At the DFT-HSE06 level, Sc3InO6 in R3 shows a calculated electronic band gap of 5.6 eV.
At the optB88-vdW level, LiAgCu4Ga2S8 in Amm2, orthorhombic shows a N(E) within ~0.4 eV of EF of 0.637 states/eV per atom.
At the r²SCAN+rVV10 level, Na2IrF6 in P-31m, trigonal shows a maximum spin magnetic moment on a single atom of 0.603 μB.
According to DFT-r2SCAN, PbCdSe2 in P3m1, trigonal (at p = 4 GPa) has a mean atomic volume of 31 Å3/atom.
According to AM05, Hf2Zr2RuRh3 in P1, triclinic has a N(E) within ~0.4 eV of EF of 0.498 states/eV per atom.
At the r²SCAN+rVV10 level, C2H5N7O4 in P2_1/c, monoclinic (at p = 1.5 GPa) shows a mean atomic volume of 9 Å3/atom. Measurements on C2H5N7O4 (P21/c) at ambient pressure find a volume of 9.37 Å³/atom (153 K, diffraction).
At the SG4 level, Pt5AgSi in P4/mmm, tetragonal shows a B0 of 236 GPa.
At the PET-OMAD-S (machine-learned potential) level, Ba2PdIn7 in P-4m2, tetragonal shows a softest optical mode frequency at q = 0 (negative if unstable) of -30.98 1/cm.
At the OFR2 level, HfZrCo2B6 in C2/m shows a N(E) within ~0.4 eV of EF of 0.244 states/eV per atom.
At the rev-vdW-DF2 level, Zr2VS4Se2 in P3m1, trigonal shows a N(E) within ~0.2 eV of EF of 0.354 states/eV per atom, a spin polarisation near the Fermi level of -14.97 % and a maximum spin magnetic moment on a single atom of 0.970 μB.
At the DFT (LDA) level, Ni2SnSb in P-6m2 (+2.25% biaxial strain in the (11-20) plane, other dimensions held) shows a N(E) within ~0.2 eV of EF of 0.548 states/eV per atom and an average band velocity magnitude at EF of 5.968 10⁵ m/s.
At the DFT-HSE06 level, MoNi4 in I4/m shows a N(E) within ~0.2 eV of EF of 0.616 states/eV per atom, a GH of 93.53 GPa, a VRH Young's modulus of 248.9 GPa, a c11 of 341.6 GPa, a c12 of 180.8 GPa and a c13 of 209.0 GPa. When Ni0.8Mo0.2 (alloy, Fm-3m) is measured, the Young's modulus is 189 GPa (film, electrodeposited, 29 wt% Mo, about 6 nm grains, nanoindentation).